DFT results

PBE predicts that tetragonal HfSnO₄ [P4̄2₁m] has a lowest optical phonon at the zone centre (negative if imaginary) of 99.13 cm⁻¹, a mean electronic relative permittivity of 4.594, a long-wavelength refractive index (mean over directions) of 2.143 and a birefringence (extraordinary less ordinary index) of 0.127.

PBEsol predicts that tetragonal CaTiO₃ (calcium titanate) [P4mm] (remark: doubtful) has a static dielectric constant of 48.2. As measured, CaTiO3 (perovskite, Pnma) has a static permittivity of 165 (ceramic, 298 K, 0 to 10 MHz).

SevenNet-0 (machine-learned potential) gives antiperovskite Cr₃GaN [Pm3̄m] (ε_biax = -3.6% in the (001) plane, all other strains zero) an energy relative to the unstrained cell of 57.08 meV/atom and a mean in-plane stress, positive in tension of -25.90 GPa.

GFN1-xTB (tight binding) gives monoclinic Ga₇AlP₆Sb₂ [Pm] a volume of 23.6 Å³ per atom.

MACE-MPA-0 (machine-learned potential) predicts that monoclinic Sr₂HfSnO₆ [C2/m] has a shear modulus (Hill average) of 80.95 GPa, a Young's modulus (Hill average) of 205.8 GPa, a Poisson's ratio (Hill average) of 0.271, a longitudinal speed of sound in a polycrystal of 6.133 km/s, a transverse speed of sound in a polycrystal of 3.437 km/s and an elastic Debye temperature of 475.1 K.

r2SCAN+D3(BJ) predicts that trigonal IrTe₂ (iridium ditelluride) [P3̄m1] ((112̄0) in-plane biaxial strain of -0.75%) has a volume of 24.0 Å³ per atom. Experiment gives unstrained IrTe2 (C2) a volume of 23.77 Å³/atom (100 K, diffraction).

r2SCAN0 gives stannite Cu₂HgSnSe₄ [I4̄2m] (uniaxial ε_[001] = +4.5%, ε_⊥ = 0) a calculated band gap of 1.03 eV. In experiments on unstrained Cu2HgSnSe4 (tetragonal, I-42m), the band gap is 0.17 eV.

PBE+D3 predicts that monoclinic SnSeClI [Cm] (remark: doubtful: it includes the strain energy of another functional's geometry) has a formation energy of -0.41 eV per atom.

PBEsol predicts that rhombohedral Ag₂Ni₃SbO₈ [R3̄m] (under 12 GPa) has a lattice constant a of 5.791 Å, a lattice constant c of 15.28 Å, a density of 7.201 g/cm³, a mean distance to the nearest neighbour of 1.947 Å, a shortest distance from Ni to its first shell of neighbours of 1.857 Å and a longest distance from Ni to its first shell of neighbours of 1.979 Å.

rVV10 gives hexagonal TiS₂ (titanium disulfide) [P6₃/mmc] (uniaxial ε_[0001] = -1.5%, ε_⊥ = 0) a calculated band gap of 0.00 eV. Experimentally, unstrained TiS2 (CdI2 type, P-3m1) has a band gap of 0.3 eV (single crystal).

PW91 predicts that Pd2Ni2SiGe3 [Pm] (+2% biaxial strain in the (001) plane) has a volume of 15.2 Å³ per atom.

PET-MAD-S 1.6+D3(BJ) (machine-learned potential) gives monoclinic AuScCl₄ [C2/m] (under 3 GPa) a volume of 22.0 Å³ per atom.

AM05 predicts that monoclinic W₂MoHfSi₅ [Cm] (remark: doubtful: it includes the strain energy of another functional's geometry) has a formation energy of -0.36 eV per atom.

PBEsol gives wurtzite cadmium sulfide a calculated band gap of 1.05 eV. Experimentally, CdS (P63mc) has a band gap of 2.4 eV (295 K).

PBE+D3(BJ) gives Mg4TlSb [R-3m] a density of states within about 0.2 eV of the Fermi level of 0.224 states/eV per atom.

LDA (VWN) gives rhombohedral ReSSe [R3m] (in the unit cell of WSSe) a density of states within about 0.2 eV of the Fermi level of 0.880 states/eV per atom and a mean Fermi velocity of 2.751 10⁵ m/s.